DFT results

According to HSE06, CV2 in P-3m1 has a V/N of 10.5 Å^3/atom. As measured, CV2 (Pbcn) has a volume of 10.99 Å³/atom (diffraction).
According to PBEsol, SnB2TiS6 in R-3 (+1% biaxial strain in the (0001) plane) has a V/N of 19.6 Å^3/atom.
According to PBEsol, GaAlB2N4 in R3m (at 9 GPa) has a V/N of 8.1 Å^3/atom.
At the r²SCAN level, La2PdGe in Amm2 shows a V/N of 26.8 Å^3/atom.
At the PBEsol level, SrPtP in P-6m2 shows a V/N of 21.5 Å^3/atom.
According to rev-vdW-DF2, RbPBr6 in C2/m has a V/N of 33.3 Å^3/atom.
According to r²SCAN, Sr2IrRuFe2Ge4 in C222 (remark: doubtful) has a V/N of 18.8 Å^3/atom.
At the r2SCAN+D3(BJ) level, ordered Mg2.5Cd0.5Zn2Sn in I4/mmm (biaxial ε∥ = +2.4%, (001) plane) shows a V/N of 19.5 Å^3/atom.
According to PBEsol, Si4As7N in R3 has a V/N of 16.7 Å^3/atom.
According to r²SCAN, Ba2NiPdO6 in P3m1 (remark: doubtful) has a V/N of 14.1 Å^3/atom.
According to r²SCAN, Na2GeN2 in I4/mmm has a V/N of 16.3 Å^3/atom.
At the HSE06 level, Hf2Pb in Cmcm shows a V/N of 22.5 Å^3/atom.
According to PBEsol, Ag2Zn3Al3 in R32 has a V/N of 15.6 Å^3/atom.
At the r²SCAN level, ordered In0.5Al0.5P0.5As0.5 in Pmm2 (biaxial ε∥ = +2%, (001) plane) shows a V/N of 24.6 Å^3/atom.
According to MACE-MPA-0 (machine-learned potential), TiNbRu3Ga in Amm2 has a V/N of 14.8 Å^3/atom.
At the N12 level, YScAl2Ge2 in Pm shows a V/N of 18.5 Å^3/atom.
At the HSEsol level, Ni3Ag in C2/m shows a V/N of 12.4 Å^3/atom.
According to PBEsol, CuB2O4 in C2/c (remark: not the ground state) has a V/N of 8.0 Å^3/atom. In the lab, CuB2O4 (I-42d) shows a volume of 8.90 Å³/atom (diffraction).
According to PBEsol, Cs3Ag3As2 in R-3m has a V/N of 31.7 Å^3/atom.
According to HSE06+D3, α-N in Pa-3 (at 4.5 GPa) has a V/N of 14.9 Å^3/atom.
At the PBEsol level, Ca2Pd3Sb in R-3m shows a V/N of 19.7 Å^3/atom.
According to PBEsol, Si3As4 in Fd-3m has a V/N of 19.7 Å^3/atom.
At the HSE06 level, Ni2Ag2Zn in I4/mmm shows a V/N of 13.8 Å^3/atom.
At the PBEsol level, AlTeS in Cmcm (at p = 4.5 GPa) shows a V/N of 20.8 Å^3/atom.